{"compound": "FrRuF6", "space_group": "R-3", "method": "r2SCAN+SOC", "maximum atom-resolved spin moment [μB]": 2.178, "maximum magnitude of the site-projected orbital moment [μB]": 0.030}
{"compound": "InFeB2O6", "space_group": "R-3", "method": "DFT (PBEsol)", "remark": "not the ground state", "maximum atom-resolved spin moment [μB]": 3.975}
{"compound": "PbRuTeO6", "space_group": "P312", "system": "5 GPa", "method": "CAM-B3LYP", "maximum atom-resolved spin moment [μB]": 1.325}
{"compound": "MgMn6Se5Te2", "space_group": "R3m", "method": "r2SCAN meta-GGA", "remark": "not the ground state", "maximum atom-resolved spin moment [μB]": 4.582}
{"compound": "Fe2BiSbO8", "space_group": "Immm", "method": "DFT (PBEsol)", "maximum atom-resolved spin moment [μB]": 1.799}
{"compound": "MnSbO2I", "space_group": "P21/m", "system": "at the lattice parameters of CdSbO2I", "method": "HSE06 hybrid DFT", "maximum atom-resolved spin moment [μB]": 4.474}
{"compound": "defect chalcopyrite manganese gallium sulfide", "system": "biaxially strained by +3% in the (001) plane, cell otherwise fixed", "method": "DFT (PBEsol)", "maximum atom-resolved spin moment [μB]": 4.168, "total energy per atom referenced to zero strain [meV/atom]": 9.741, "average in-plane normal stress (+ tensile, − compressive) [GPa]": 2.343}
{"compound": "TiWS2Te2", "space_group": "P-6m2", "system": "+1% uniaxial strain along [11-20]", "method": "optB88-vdW", "maximum atom-resolved spin moment [μB]": 0.174}
{"compound": "AcCuF6", "space_group": "C2/m", "system": "7.5 GPa", "method": "DFT-LDA", "maximum atom-resolved spin moment [μB]": 1.044}
{"compound": "Ca2VO3", "space_group": "Immm", "method": "r2SCAN meta-GGA", "maximum atom-resolved spin moment [μB]": 2.335}
{"compound": "hexagonal gadolinium(III) oxide", "method": "mBEEF", "maximum atom-resolved spin moment [μB]": 6.825}
{"compound": "cubic lanthanum orthoferrite", "space_group": "Pm-3m", "method": "HSE06 hybrid DFT", "maximum atom-resolved spin moment [μB]": 4.168, "lab value": "LaFeO3 (orthorhombic perovskite, Pnma): ordered moment 4.6 μB (for Fe)"}
{"compound": "CuGeF6", "space_group": "P-1", "system": "-1% biaxial strain in the (001) plane", "method": "r2SCAN meta-GGA", "maximum atom-resolved spin moment [μB]": 0.818, "total energy per atom referenced to zero strain [meV/atom]": 0.356, "average in-plane normal stress (+ tensile, − compressive) [GPa]": -0.521}
{"compound": "VInSbF6", "space_group": "P3", "system": "biaxially strained by -1% in the (0001) plane", "method": "DFT-LDA", "maximum atom-resolved spin moment [μB]": 2.966}
{"compound": "EuOH", "space_group": "R-3m", "system": "biaxially strained by -4.5% in the (0001) plane, cell otherwise fixed", "method": "HSE06 hybrid DFT", "maximum atom-resolved spin moment [μB]": 5.925}
{"compound": "MgCdVO4", "space_group": "Cm", "method": "optB88-vdW", "maximum atom-resolved spin moment [μB]": 0.988}
{"compound": "RbCrF6", "space_group": "R-3", "system": "biaxially strained by -1.2% in the (0001) plane", "method": "mBJ", "maximum atom-resolved spin moment [μB]": 0.819}
{"compound": "Mn2STe", "space_group": "Pmn21", "system": "1.5 GPa", "method": "MS1", "maximum atom-resolved spin moment [μB]": 4.496}
{"compound": "PbCrF6", "space_group": "R-3", "system": "at the lattice parameters of CaCrF6", "method": "r2SCAN meta-GGA", "remark": "doubtful: the cell isn't fully relaxed", "maximum atom-resolved spin moment [μB]": 1.726}
{"compound": "VTe2", "space_group": "P-3m1", "system": "+1.2% shear strain between [1-100] and [0001]", "method": "HISS", "maximum atom-resolved spin moment [μB]": 2.043}
{"compound": "MnPtBr6", "space_group": "R-3", "method": "MS1", "maximum atom-resolved spin moment [μB]": 4.428}
{"compound": "MnTiF6", "space_group": "Fm-3m", "system": "+2% uniaxial strain along [111], other dimensions held", "method": "DD-RSH-CAM", "maximum atom-resolved spin moment [μB]": 4.587}
{"compound": "KSc2FeO6", "space_group": "R-3", "system": "on the lattice of KLa2FeO6", "method": "HSE06 hybrid DFT", "maximum atom-resolved spin moment [μB]": 2.918}
{"compound": "Ba2SrMn2O8", "space_group": "R-3m", "system": "+1.5% biaxial strain in the (0001) plane, other dimensions held", "method": "r2SCAN meta-GGA", "maximum atom-resolved spin moment [μB]": 1.543, "total energy per atom referenced to zero strain [meV/atom]": 3.543, "average in-plane normal stress (+ tensile, − compressive) [GPa]": 2.426}
{"compound": "GeCu2O4", "space_group": "C2/c", "system": "+2.4% uniaxial strain parallel to [100]", "method": "r2SCAN meta-GGA", "maximum atom-resolved spin moment [μB]": 0.689, "total energy per atom referenced to zero strain [meV/atom]": 4.909, "uniaxial normal stress (compression negative) [GPa]": 6.099, "lab value": "unstrained GeCu2O4 (I41/amd): ordered moment 0.89 μB (for Cu, 2 K, neutron powder diffraction)"}
{"compound": "NiAl2S4", "space_group": "C2/m", "system": "on the lattice of NiGa2S4", "method": "BEEF-vdW", "maximum atom-resolved spin moment [μB]": 1.257}
{"compound": "DyHBr2", "space_group": "P63/mmc", "method": "r2SCAN+D3(BJ)", "maximum atom-resolved spin moment [μB]": 4.853}
{"compound": "MnCoZn4", "space_group": "P4/mmm", "method": "HSE06 hybrid DFT", "remark": "doubtful: the run may have ended in a false, metastable or unconverged electronic or spin state", "maximum atom-resolved spin moment [μB]": 4.254}
{"compound": "double perovskite Ba2GdSbO6", "method": "PBE0", "maximum atom-resolved spin moment [μB]": 6.831}
{"compound": "Mg2MnHgTe4", "space_group": "P3m1", "method": "M11", "remark": "not the ground state", "maximum atom-resolved spin moment [μB]": 4.832}
{"compound": "CoPtF6", "space_group": "R-3", "system": "biaxially strained by +1.6% in the (10-10) plane, cell otherwise fixed", "method": "r2SCAN+rVV10", "maximum atom-resolved spin moment [μB]": 2.702}
{"compound": "Zn2MnI6", "space_group": "P-31m", "method": "HISS", "maximum atom-resolved spin moment [μB]": 4.718}